With DFT (PBE), we obtain for Nb4AlC3 (space group P63/mmc) an elastic stiffness constant C33 of 345 GPa, an elastic stiffness constant C44 of 160 GPa and an elastic stiffness constant C66 of 151 GPa.
In experiments on Bi2Mo2O9 (P21/c), the optical gap is 2.7 eV (direct transition assumed, diffuse reflectance Tauc plot). With HSE06, corrected for spin-orbit coupling, we obtain for Bi2Mo2O9 (space group P21/c) a computed E_g^dir of 3.72 eV.
When CeO2 (Fm-3m) is measured, the bulk modulus is 202 GPa (cubic fluorite, high-pressure powder XRD). With SCAN, we obtain for ceria (CeO2) a K_0 of 191 GPa.
When ZrCo2 (Fd-3m) is measured, the formation enthalpy is -107 kJ/mol (298 K, direct synthesis calorimetry). With PBE0, we obtain for cubic Laves phase ZrCo2 a ΔE_f of -0.17 eV/atom.